Computed values

We ran r2SCANh on rhombohedral SrNi4O8 (R-3m, rhombohedral) and found that its volume per atom is 12.6 Å³ per atom.
We ran r²SCAN on the TiAl3-type TaGa3 (1 1 2) surface and found that its vacuum work function is 4.41 eV.
When cubic BiRhTe (P213, cubic) is calculated with r²SCAN, the electronic part of the relative permittivity at the r²SCAN level is 32.01.
We ran HSE06 on orthorhombic Ba4FeTaO8 (Cmmm, orthorhombic) and found that its theoretical smallest direct band-gap energy E_g,dir is 3.22 eV.
We ran r²SCAN on SrSnS3 (Pnma) and found that its theoretical smallest direct band-gap energy E_g,dir is 1.40 eV.
When Magnéli phase V5O9 is calculated with HSE06 (remark: the magnetic order is undecided), the maximum local magnetic moment is 1.52 μ_B, the μ_0M_s is 0.58 T and the energy of the lowest non-ferromagnetic order relative to the ferromagnetic state is 0.0 meV per magnetic atom.
We ran r2SCAN0 on orthorhombic Ca23PdZr4O32 (Cmmm, orthorhombic) (remark: the magnetic order is undecided) and found that its maximum local magnetic moment is 1.39 μ_B and its μ_0M_s is 0.03 T.
We ran HSE06 on monoclinic LaY3S6 (P21/m, monoclinic) and found that its theoretical VBM–CBM gap is 1.88 eV.
We ran r²SCAN on orthorhombic Cs2MgTe2 (Ibam, orthorhombic) and found that its theoretical VBM–CBM gap is 2.77 eV.
We ran the study of a defect (r2SCAN, against HSE06's band edges, with one trapped carrier's self-interaction removed) on Rb_Ba in CaC2-type barium peroxide and found that its defect formation energy at mid-gap under the most favorable growth conditions is -0.32 eV.
When orthorhombic heptachromium tricarbide is calculated with GGA-PBEsol, the shear elastic modulus is 123 GPa and the E is 328 GPa. When Cr7C3 (phase not stated) is measured, the Young's modulus is 372 GPa.
When tetragonal HfCuGeAs (P4/nmm, tetragonal) is calculated with r2SCAN+rVV10, the shear elastic modulus is 78 GPa and the E is 196 GPa.
We ran r2SCAN+rVV10 on monoclinic InGa2Te3 (C2/m, monoclinic) and found that its theoretical density is 5.44 g/cc, its energy relative to competing phases is 17 meV atom⁻¹ and its cohesive energy per atom is 3.09 eV per atom.
When HgC3N2H6Cl2 (Fddd) is calculated with G0W0@r2SCAN, the theoretical G0W0 band gap is 4.72 eV.
We ran r²SCAN on the orthorhombic YRhCd2 (1 1 2) surface (Cmcm, orthorhombic) and found that its vacuum work function is 3.84 eV.
We ran r²SCAN on rhombohedral La2Pt3Ge (R-3m, rhombohedral) and found that its theoretical density is 12.97 g/cc, its energy relative to competing phases is 132 meV atom⁻¹, its cohesive energy per atom is 5.85 eV per atom and its DOS at E_F is 0.55 per eV per atom.
When the (0001) surface of CaZn2N2 (P-3m1) is calculated with band alignment in G0W0 (on r2SCAN's bands), the G0W0 ionization potential is 4.71 eV and the EA (G0W0) is 2.70 eV.
We ran r²SCAN on the orthorhombic Hf3Zr6O (3 3 2) surface (Cmc21, orthorhombic) and found that its specific surface energy is 1.97 J/m².
We ran r²SCAN on rhombohedral V2CN (R-3m, rhombohedral) and found that its formation energy from the elements is -0.87 eV per atom.
When the cubic Fe2VAl (1 1 0) surface (Fm-3m, cubic) (no spin) is calculated with GGA-PBEsol, the specific surface energy is 3.18 J/m².
We ran r²SCAN on tetragonal K4IrO5 (I4, tetragonal) and found that its formation energy from the elements is -1.34 eV per atom.
When cubic magnesium ferrite (MgFe2O4) (Fd-3m, cubic) is calculated with r2SCAN+U, the shear elastic modulus is 74 GPa and the E is 194 GPa. As measured, MgFe2O4 (alloy, Fd-3m) has a shear modulus of 80.1 GPa (ultrasonics at 300 MPa).
We ran the study of a defect (r2SCAN, against HSE06's band edges, with one trapped carrier's self-interaction removed) on Na_Cd in rhombohedral Cd4ZnS5 (R3m, rhombohedral) and found that its defect formation energy at mid-gap under the most favorable growth conditions is 0.63 eV.
When Cu2SnSe2S (Cc) is calculated with HSE06, the theoretical smallest direct band-gap energy E_g,dir is 0.37 eV and the theoretical energy gap including spin-orbit interaction is 0.35 eV.